Compound; Space group; System; Theory; Remark; Result; measured
Ga2SiS; No. 122; (110) surface plane, 7.8 Å thick film; hybrid DFT (HSE06); -; calculated energy band gap 1.78 eV; -
SrBiO2Br; No. 11; (010) surface plane, 10.6 Å thick film; DFT (LDA); -; ionization potential 5.57 eV; -
Ta4W3Mo4; No. 12; (110) surface plane, 8.9 Å thick film; r2SCAN+SOC; -; density of electronic states g(E) within roughly 0.2 eV on either side of the Fermi level 0.744 states/eV per atom; -
Mg2CuInS4; I-42m; (100) surface, 11.2 Å film; DFT-PBEsol; -; conduction band minimum below the vacuum level 3.85 eV; -
dicopper tin trisulfide; No. 44; -; DFT-PBEsol; -; bulk modulus K 79 GPa; -
YPt4GaAl2; No. 166; substitutional Si impurity at the Ga site, 1/4 substitution; DFT (r2SCAN); -; density of electronic states g(E) within roughly 0.4 eV on either side of the Fermi level 0.228 states/eV per atom; -
Sn4PtS5Se5; No. 8; nanosheet, 1-layer slab; optPBE-vdW; doubtful; conduction band minimum below the vacuum level 5.14 eV; -
W4STe7; No. 6; substitutional As impurity at the Te site (site 6 of 7), 1/14 substitution; r2SCAN+rVV10; doubtful: the moment doesn't fit the electron count, so bands are partly filled on this k-mesh; "total spin moment per cell 0.750 μB; maximum local spin moment 0.146 μB"; -
Mg4RhAu2Ag; No. 166; -; hybrid DFT (HSE06); doubtful: it includes the strain energy of another functional's geometry; E_form -0.52 eV/atom; -
MgSb2P2O10; P1; C substituting for P (site 1 of 2), 1 in 6; DFT (r2SCAN); -; "total spin moment per cell 1 μB; maximum local spin moment 0.168 μB"; -
Co3PtPd2; -; thin (100)-oriented layer, about 11 Å thick, orientation given in the ordered crystal's axes, with nickel in place of the outermost palladium; DFT (r2SCAN); -; work function Φ 4.49 eV; -
HfZrNb2Sn2; No. 107; substitutional Sb impurity at the Sn site (next to 4 Hf, 4 Nb and 1 Zr), 1/10 substitution; hybrid DFT (HSE06); -; density of electronic states g(E) within roughly 0.4 eV on either side of the Fermi level 0.386 states/eV per atom; -
Rb2ZrBr6; -; thin (111)-oriented layer, about 12 Å thick, orientation given in the ordered crystal's axes, with potassium in place of the outermost rubidium; DFT (r2SCAN); -; conduction band minimum below the vacuum level 3.58 eV; -
La5Zn3; No. 123; neutral H interstitial, 32 atoms/cell; DFT-PBEsol; -; density of electronic states g(E) within roughly 0.4 eV on either side of the Fermi level 0.998 states/eV per atom; -
Ta3Nb2CrC6; No. 156; -; hybrid DFT (HSE06); -; "density of electronic states g(E) within roughly 0.4 eV on either side of the Fermi level 0.248 states/eV per atom; DOS spin polarization near EF -10.12 %; maximum local spin moment 2.491 μB"; -
Mg5ZnO6; No. 115; (110) surface plane, 11.9 Å thick film; DFT-PBEsol; -; surface formation energy 1.04 J/m^2; -
BaSr2Pd; No. 63; (001) surface plane, 15.5 Å thick film; DFT (r2SCAN); -; "average nearest-neighbor distance ⟨dNN⟩ 3.190 Å; slab thickness between the outermost nuclei 14.23 Å; minimum nearest-neighbour distance 3.134 Å"; -
In2PAs; P-6m2; -; DFT-PBEsol; -; E_form 0.01 eV/atom; -
GaAl6P4As3; No. 44; -; GW (G0W0 from r2SCAN); -; "calculated width of the largest electronic gap close to EF 1.840 eV; calculated energy gap between occupied and unoccupied states 1.840 eV"; -
Ta5Te2; No. 139; nanosheet, 2-layer; rev-vdW-DF2; -; calculated energy band gap 0.00 eV; -
TaNb3B4; No. 221; -; DFT-PBEsol; -; cell volume per atom 11.9 Å^3/atom; -
La2NiS; No. 63; -; DFT-PBEsol; -; lowest optical phonon frequency at Γ (imaginary shown as negative) 44.30 cm⁻¹; -
monoclinic KO3Cl; P21/m; -; DFT-PBEsol; -; "length of lattice vector a 4.626 Å; b-axis length 5.597 Å; c-axis length 7.047 Å; volumetric mass density 2.360 g/cm^3; average nearest-neighbor distance ⟨dNN⟩ 1.757 Å; conventional-cell β 109.0 °"; a = 4.657, b = 5.591, c = 7.099 Å (single crystal, single-crystal X-ray diffraction, on the paper's own axes), density 2320 kg/m³ (298 K)
BaCaLaN2; P2/m; -; r2SCAN+D3(BJ); -; "density of electronic states g(E) within roughly 0.4 eV on either side of the Fermi level 0.254 states/eV per atom; ΔE_mix vs. R-3m Ca2LaN2 and R-3m Ba2LaN2 10.71 meV/atom"; -